First-principles data

## WMo3 in P2/m, -1.2% uniaxial strain along [001]
DFT (PBEsol) results
cell volume per atom: 15.4 Å³ per atom

## Zn2SeTe in R3m
Stillinger-Weber (force field) results
cell volume per atom: 25.6 Å³ per atom

## GeSi2O6 in C2
PET-OMAD-S (machine-learned potential) results
cell volume per atom: 13.1 Å³ per atom

## IrCoAl2 in P4/mmm
DFT (PBE) results
cell volume per atom: 12.7 Å³ per atom

## ScZrGa2 in Pmmm
DFT (PBEsol) results
cell volume per atom: 18.1 Å³ per atom

## HfTiO4 (hafnium titanate) in Pmmn, external pressure of 2 GPa
SevenNet-0 (machine-learned potential) results
cell volume per atom: 10.5 Å³ per atom

## AlAg in Pm-3m
MACE-MPA-0 (machine-learned potential) results
cell volume per atom: 16.9 Å³ per atom
expt.: AlAg (R-3m): volume = 17.18 Å³/atom (diffraction)

## Co2PdPtCu4 in P4mm, external pressure of 15 GPa
CHGNet 0.3.0 (machine-learned potential) results
cell volume per atom: 11.8 Å³ per atom